First-principles data

Ge₅Si₅C₄ [No. 160] | rMS-RPBEl | calculated bandgap energy: 0.00 eV
La₂Lu₂In₂O [No. 139] | HSE06 | volume: 26.7 A^3/atom
Ca₂Ti₂SnO₈ [No. 12], +3% uniaxial strain along [001] | HSE06 | maximum first-shell bond length around titanium: 2.103 angstrom | avg. transverse strain εT: -0.961 %
Ti₇Mn₂ [No. 12] | SevenNet-l3i5 (machine-learned potential) (remark: without LO-TO splitting) | highest optical phonon frequency at Γ: 305 cm^-1
Al₅SiS₄ [No. 87] | PBEsol | frequency of the lowest Γ-point optical mode (negative values denote imaginary frequencies): 109.5 cm^-1
CoCu₃In₂ [No. 8] | HSE06 | near-Fermi-level density of states (DOS, window half-width ≈ 0.4 eV): 0.264 states/eV per atom | spin polarisation of the electronic states near the Fermi level: -15.34 % | maximum site-projected spin moment: 1.825 μ_B
Lu4ZrAg5 [P4/mmm] | LDA | near-Fermi-level density of states (DOS, window half-width ≈ 0.2 eV): 0.782 states/eV per atom
MnIr3O8 [R-3m], -1% uniaxial strain along [11-20] | LDA | near-Fermi-level density of states (DOS, window half-width ≈ 0.4 eV): 0.691 states/eV per atom | spin polarisation of the electronic states near the Fermi level: 0.45 % | maximum site-projected spin moment: 2.802 μ_B
CaMnAsH [No. 129], at 10 GPa | HSE06 | net magnetization: 0.62 μ_B/atom
C₆H₂Br₂N₂O [No. 19], at 4 GPa | r2SCAN+D3(BJ) | volume: 11.7 A^3/atom [experiment: C6H2Br2N2O (P212121) at ambient pressure: volume = 13.87 Å³/atom (200 K, diffraction)]
CuCo₃Al₂ [No. 123] | PBEsol (remark: without LO-TO splitting) | highest optical phonon frequency at Γ: 375 cm^-1
Fe₂Mg₂OTe₃ [No. 115], spins 90° spiral | PBEsol | net magnetization: 0.00 μ_B/atom
RbCdCl₂Br [No. 123], +1% uniaxial strain along [001] | r2SCAN (remark: doubtful) | direction-averaged hole mass mh (harmonic mean): 0.583 m_0
Pd₅Ga [No. 59] | PET-OMAD-S (machine-learned potential) | volume: 14.4 A^3/atom
Ti₂HfVN₄ [No. 160], -3% biaxial strain in the (0001) plane | MACE-MPA-0 (machine-learned potential) | volume: 9.6 A^3/atom
Nb₄Mo₃Ru [No. 47] | r2SCAN-L | calculated bandgap energy: 0.00 eV
C₁₄H₁₄N₄O₄ [No. 2], at 1 GPa | rVV10 | volume: 8.7 A^3/atom [experiment: C14H14N4O4 (P-1) at ambient pressure: volume = 9.93 Å³/atom (298 K, diffraction)]
RhSeBr [P3m1] | rev-vdW-DF2 | frequency of the lowest Γ-point optical mode (negative values denote imaginary frequencies): 127.6 cm^-1
CaLaGdCu₆ [No. 187] | PET-OMat-S (machine-learned potential) | volume: 19.8 A^3/atom
NiBi2O6 [P42/mnm], spins ferromagnetic | HSE06 | maximum site-projected spin moment: 1.703 μ_B
BaCu2O2 [I41/amd], +3% biaxial strain in the (001) plane | optB88-vdW | strain energy: 7.793 meV/atom | average in-plane stress (σxx + σyy)/2 (tensile > 0): 2.379 GPa
MnGeTe3 [R-3], spins ferromagnetic | LDA (remark: doubtful: it includes the strain energy of another functional's geometry) | formation energy per atom: 0.01 eV atom⁻¹
CaCu2Ga [R-3m], on the lattice of CaCu2Al | PBEsol | B0: 58 GPa
Sr₃AsClBr₂ [No. 123], -0.5% biaxial strain in the (001) plane | LAK | effective mass of electrons: 0.42 m_0
Ta₃C [No. 63] | PET-OMat-S (machine-learned potential) | arithmetic mean of the Voigt and Reuss shear moduli: 49.07 GPa | VRH Young's modulus: 137.6 GPa | Poisson's ratio from the Hill-averaged bulk and shear moduli: 0.402 | aggregate compressional wave velocity VP: 4.359 km/s | polycrystalline transverse sound velocity: 1.763 km/s | θD from elastic constants: 243.2 K
Cu₂Bi₂SnO₄SeS [No. 63] | r2SCAN | volume: 15.1 A^3/atom
KCuBi₂O₂S₂ [No. 115] | rev-vdW-DF2 | calculated bandgap energy: 0.76 eV
TaMnNiRh [No. 119], +1.5% uniaxial strain along [001] | PBEsol | near-Fermi-level density of states (DOS, window half-width ≈ 0.4 eV): 0.842 states/eV per atom | maximum site-projected spin moment: 2.350 μ_B | strain energy: 2.229 meV/atom | applied uniaxial stress (σ > 0 for tension): 3.797 GPa
B2 CoFe [Pm-3m], +4.5% biaxial strain in the (110) plane | r2SCAN | net magnetization: 2.44 μ_B/atom [experiment: unstrained CoFe (ordered CsCl type, Pm-3m): saturation moment per atom = 2.5 μB (298 K, atomically ordered, approximate value)]
Ca₂Pd₃Ga [No. 166] | r2SCAN | second-order elastic constant C33: 170.2 GPa | second-order elastic constant C44: 21.43 GPa | Poisson's ratio from the Hill-averaged bulk and shear moduli: 0.333 | aggregate compressional wave velocity VP: 4.536 km/s | polycrystalline transverse sound velocity: 2.269 km/s | θD from elastic constants: 285.2 K
Au8Zn2Tl [C2/m] | PET-MAD-S 1.6 (machine-learned potential) (remark: doubtful: it relaxed to a cell whose proportions differ from the given one's by over 8%) | volume: 18.4 A^3/atom
AgInSn [No. 12], +2% uniaxial strain along [001] | r2SCAN | near-Fermi-level density of states (DOS, window half-width ≈ 0.2 eV): 0.438 states/eV per atom